Simulation summary

In2Te (P-3m1), (01-12) surface
functional: r2SCAN meta-GGA
surface energy per unit area: 0.28 J m-2

ZrSe2O8 (Pnma)
functional: r2SCAN meta-GGA
volume: 13.2 Å3/atom

Cu3AsSe3S (Cm), (22-3) facet
functional: r2SCAN meta-GGA
surface energy per unit area: 0.30 J m-2

Al24Zn3O40 (Cm)
functional: HSE06 hybrid DFT
remark: the magnetic order is undecided
net magnetization: 0.03 μ_B/atom

CdMg4Se5 (Cmc21)
functional: a fit to the RPA's screening (on r2SCAN's bands)
range-separation parameter μ: 1.14 Å⁻¹

Mg2CaSb2 (P-3m1)
functional: PBEsol, with the gap widened to HSE06's
high-frequency dielectric constant with the band gap corrected to the HSE06 value: 9.7
static permittivity εs (HSE06-corrected band gap): 16.9

ZnY2BaO5 (Pnma)
functional: r2SCAN+rVV10
bulk modulus K: 142 GPa

HfCdO3 (R-3)
functional: r2SCAN meta-GGA
ρ_calc: 8.57 g/cc
ΔE vs. competing phases: 25 meV/atom
cohesive energy: 5.95 eV atom⁻¹

Mn5O8 (C2/m)
functional: HSE06 hybrid DFT
remark: without scattering by spins
a-axis lattice thermal conductivity at room temperature (BTE, HSE06): 10.78 W/(m·K)
HSE06 phonon thermal conductivity in the b direction at room temperature from Boltzmann transport theory: 15.10 W/(m·K)
BTE-predicted c-direction phonon thermal conductivity κph at room temperature in HSE06: 16.92 W/(m·K)
mean phonon thermal conductivity κph at room temperature for isotopically pure material (Boltzmann transport, HSE06): 13.87 W/(m·K)
κL along the highest-κL direction (BTE, HSE06, 300 K): 17.00 W/(m·K)

Co2KP2 (I4/mmm), (001) facet, NSP calculation
functional: r2SCAN meta-GGA
surface energy per unit area: 0.44 J m-2

InCuSiTe4 (I-4)
functional: r2SCAN meta-GGA
net magnetization: 0.00 μ_B/atom

Cu2ThSi2 (I4/mmm)
functional: r2SCAN meta-GGA
fraction of the positive contribution to thermal expansion canceled by modes with negative Grüneisen parameters at room temperature (r2SCAN): 0.00 %
mean linear thermal expansion coefficient at room temperature within the full quasi-harmonic approximation (r2SCAN): 11.6 ×10⁻⁶ K⁻¹
abs(mean αL(300–1000 K) − 8 × 10⁻⁶/K) by r²SCAN: 3.61 ×10⁻⁶ K⁻¹

V3TiB8 (P6/mmm)
functional: r2SCAN, at 300 K with vibrations
r2SCAN volume at room temperature including vibrational effects: 8.03 Å3/atom

β-Zn3P2O8 (P21/c)
functional: HSE06 hybrid DFT
calculated VBM–CBM gap: 5.43 eV

InTe (P63/mmc)
functional: r2SCAN+rVV10
volume: 35.9 Å3/atom
experiment: InTe (Fm-3m): volume 29.22 Å³/atom (diffraction)

Hf5Sc5Ge6 (Amm2), (100) facet
functional: r2SCAN meta-GGA
surface energy per unit area: 1.56 J m-2

InCo2Nd2 (P4/mbm)
functional: r2SCAN meta-GGA
formation energy from the elements: -0.17 eV atom⁻¹

Hf5Si3N (P63/mcm)
functional: r2SCAN meta-GGA
net magnetization: 0.00 μ_B/atom

scheelite-type Mo2YNaO8 (I-4), (213) facet
functional: r2SCAN+rVV10
surface energy per unit area: 0.91 J m-2

AlGa2N3 (Imm2)
functional: r2SCAN meta-GGA
net magnetization: 0.00 μ_B/atom

orthorhombic GaScSr2O5
functional: r2SCAN meta-GGA
remark: without LO-TO splitting
highest phonon wavenumber at q = 0 (without LO–TO splitting): 738 cm-1

Sr4Se3 (R-3m)
functional: r2SCAN meta-GGA
net magnetization: 0.00 μ_B/atom

Zn6RhCa2 (P-3m1)
functional: r2SCAN meta-GGA
rigidity modulus: 26 GPa
E: 68 GPa

Ti3GeN (Cmcm)
functional: r2SCAN meta-GGA
300 K resistivity of 8-nm-wide square nanowires from r2SCAN, corrected for spin-orbit interaction where applicable: 23.0 μΩ-cm
electron mean free time in the Drude model at room temperature: 14.99 fs
phonon-limited resistivity at 77 K from the Ziman formula (r2SCAN, including any spin-orbit correction): 2.61 μΩ-cm
Drude plasma frequency calculated with r2SCAN: 3.26 eV
temperature coefficient of the phonon-limited resistivity at room temperature (r2SCAN, with any spin-orbit correction): 0.415 % per K
ratio of worst-direction to best-direction resistivity in r2SCAN, after any SOC correction: 4.32